compound  symmetry  case  functional  remark  result  expt.
monoclinic TiSSe  Cc, #9  -  LDA  doubtful: it includes the strain energy of another functional's geometry  energy relative to the I212121 order -0.944 meV/atom  -
monoclinic W5Mo  C2/m, #12  +3.6% equibiaxial strain in (100)  GGA-PBEsol  -  computed band gap 0.00 eV  -
triclinic Ag3Ga2InSeS5  P1, #1  -  HSE  -  computed band gap 1.88 eV  -
triclinic W2Mo2Ni  P1, #1  +0.75% equibiaxial strain in (001)  r²SCAN  -  lattice constant a 3.228 Å; lattice constant b 5.047 Å; lattice constant c 5.126 Å; density 13.67 g/cm³; mean distance to the nearest neighbour 2.651 Å; shortest distance from W to its first shell of neighbours 2.647 Å  -
chalcopyrite silver thiogallate  -  -0.8% equibiaxial strain in (110)  r²SCAN  -  volume 21.3 Å³ per atom  unstrained AgGaS2 (I-42d): volume = 21.30 Å³/atom (diffraction)
Co5Ni7  Cmmm  -  MACE-MPA-0 (machine-learned potential)  -  shear modulus (Hill average) 110.1 GPa; Young's modulus (Hill average) 282.3 GPa; Poisson's ratio (Hill average) 0.282; longitudinal speed of sound in a polycrystal 6.384 km/s; transverse speed of sound in a polycrystal 3.515 km/s; elastic Debye temperature 525.1 K  -
MgTaRu2  P4/mmm  -  GGA-PBEsol  -  lattice constant a 3.115 Å; lattice constant c 6.233 Å; density 11.19 g/cm³; mean distance to the nearest neighbour 2.681 Å  -
orthorhombic PbZnSe2  Pmc21, #26  -  MACE-MPA-0 (machine-learned potential)  doubtful: the cell is unstable against strain in DFT  bulk modulus 21 GPa  -